Calculated properties

formula; space group; system; method; remark; result; lab value
Sr2FeNbO6; P4/mmm; -; PBE+rVV10L; -; "density of electronic states g(E) within roughly 0.2 eV on either side of the Fermi level 0.276 states/eV per atom; largest local spin magnetic moment μ_spin 3.243 μB"; -
HfZrV2O8; C222; -; PET-OMat-S (machine-learned potential); -; lowest zone-centre optic mode frequency (negative when imaginary) -776.5 cm^-1; -
Ge2SeTe; -; freestanding sheet; r2SCAN+rVV10; -; E_vac − E_VBM 4.3 eV; -
LuSH; P4/nmm; -; GGA-PBE; -; "C13 55.38 GPa; C33 123.8 GPa; C44 56.40 GPa; Hill-averaged Poisson ratio 0.230; longitudinal acoustic velocity (polycrystalline average) 4.639 km s⁻¹; shear sound speed (polycrystalline) 2.748 km s⁻¹"; -
Y2Sc3N5; C2/m; (100) plane strained biaxially by +1%; r²SCAN; -; "a-axis length 10.95 angstrom; b-axis lattice constant 3.342 angstrom; cell parameter along the c axis 8.199 angstrom; density 4.893 g/cm3; mean nearest-neighbor separation 2.262 angstrom; smallest first-neighbour distance of nitrogen 2.193 angstrom"; -
W3VS7Se; P3m1; -; rev-vdW-DF2; -; magnetization M 0.1 μB/atom; -
TiSiC2; P63mc; -3% [1-100] uniaxial strain; GLLB-SC; -; orientationally averaged effective hole mass (harmonic average) 0.730 mₑ; -
In2SSe2; P-3m1; -; LDA; -; "Voigt–Reuss–Hill shear modulus 14.89 GPa; isotropic Young's modulus in the Voigt–Reuss–Hill (VRH) scheme 39.36 GPa; C11 98.89 GPa; C12 37.94 GPa; C13 18.19 GPa; C33 35.34 GPa"; -
cubic CsMnF3; -; -; GGA-PBEsol; not the ground state; "density 5.126 g/cm3; mean nearest-neighbor separation 2.326 angstrom; a-axis length 4.297 angstrom; mean distance d_avg of the 6 nearest atoms from the Mn site 2.148 angstrom"; a = 4.328 Å (3C perovskite, X-ray diffraction)
Mn2PtNi5; P4/mmm; [100] axis strained by -3%, remaining dimensions unchanged; GGA-PBEsol; -; "mean nearest-neighbor separation 2.453 angstrom; smallest first-neighbour distance of platinum 2.502 angstrom; longest center-to-vertex distance in the Pt coordination polyhedron 2.575 angstrom"; -
Hf2SiO; R-3m; -; GGA-PBEsol; -; E_f -1.3 eV per atom; -
Ba2ZrTiO6; P4/mmm; -; HSE03; -; calculated lowest direct bandgap 3.217 eV; -
Na2H2SbBr; Pm; -; GGA-PBE; doubtful; average electron effective mass 0.12 mₑ; -
TiW2NbSi4; Pmm2; -; SevenNet-l3i5 (machine-learned potential); -; E_f -0.3 eV per atom; -
TiSnSe4; P3m1; +2.25% [0001] uniaxial strain; PET-MAD-S 1.6+D3(BJ) (machine-learned potential); -; lowest zone-centre optic mode frequency (negative when imaginary) 20.23 cm^-1; -
NiAs-type MgTe; -; (10-10) in-plane biaxial strain of +2%, no out-of-plane cell relaxation; GGA-PBEsol; -; "lowest zone-centre optic mode frequency (negative when imaginary) 86.27 cm^-1; orientationally averaged electronic relative permittivity εr,∞ 9.091; directionally averaged long-wavelength refractive index 3.015"; -
K2SnGeCl6; Pm; -; SevenNet-0 (machine-learned potential); -; V/N 33 Å^3/atom; -
WMoO6; Pmma; (100) plane strained biaxially by -2%; PET-OMat-S (machine-learned potential); -; "energy difference ΔE with respect to the unstrained lattice 16.04 meV per atom; direction-averaged in-plane stress σip (positive for tension) -9.604 GPa"; -
V6GeGa; Pm-3; -; LAK; -; magnetization M 0.3 μB/atom; -
1T-TaSe2; P-3m1; -; optB88-vdW; -; lowest zone-centre optic mode frequency (negative when imaginary) 142.5 cm^-1; -
MnFeNi2; Pmmm; +1.12% shear strain between [001] and [010]; GGA-PBEsol; -; magnetization M 0.0 μB/atom; -
willemite-II Si3N4; -; (001) plane strained biaxially by +1%; GGA-PBEsol; -; total (electronic + ionic) dielectric constant 10; unstrained Si3N4 (phase not stated): static permittivity 7 (298 K)
Co2Ni3CuAl6; Cm; -1.5% [001] uniaxial strain; GGA-PBE; -; "a-axis length 12.12 angstrom; b-axis lattice constant 4.126 angstrom; cell parameter along the c axis 6.968 angstrom; density 5.959 g/cm3; mean nearest-neighbor separation 2.461 angstrom; smallest first-neighbour distance of copper 2.479 angstrom"; -
Ni3Pb2S2; R-3m; +2% biaxial strain in the (0001) plane; GGA-PBEsol; -; V/N 18 Å^3/atom; unstrained Ni3Pb2S2 (R-3m): volume 17.51 Å³/atom (diffraction)
FeCoNiAl; P4mm; [100]–[001] shear strain: +3%; EAM (force field); -; "energy difference ΔE with respect to the unstrained lattice 3.069 meV per atom; τ_shear 2.655 GPa"; -
PtSTe; -; sheet; HSE; doubtful: this k-mesh is coarse for a metal; work function Φ 4.0 eV; -
AuBi4; Ccce; -; revPBE+D3(BJ); doubtful; density of electronic states g(E) within roughly 0.2 eV on either side of the Fermi level 0.416 states/eV per atom; -
body-centered cubic Ta; -; -; GGA-PBEsol; -; bulk modulus B0 209 GPa; bulk modulus 194 GPa (bcc, ultrasonic measurement)
Ti2CoNi3Si6; Amm2; +1% [001] uniaxial strain; GGA-PBEsol; -; "density of electronic states g(E) within roughly 0.4 eV on either side of the Fermi level 0.331 states/eV per atom; energy difference ΔE with respect to the unstrained lattice 0.385 meV per atom; uniaxial tensile stress (negative in compression) 1.072 GPa"; -
HfNbN2; P-6m2; -; SCAN; -; E_f -1.5 eV per atom; -
CdMnO2; Pmmm; -; GGA-PBEsol; doubtful: it includes the strain energy of another functional's geometry; E_f -1.1 eV per atom; -
tetragonal BaTiO3; P4mm; -; GGA-PBEsol; -; "density 6.118 g/cm3; mean nearest-neighbor separation 2.088 angstrom; a-axis length 3.959 angstrom; cell parameter along the c axis 4.038 angstrom; minimum pair distance r_min around Ti sites 1.849 angstrom"; density 6.017 g/cm³ (theoretical (fully dense) density), a = 3.98, c = 4.018 Å (tetragonal)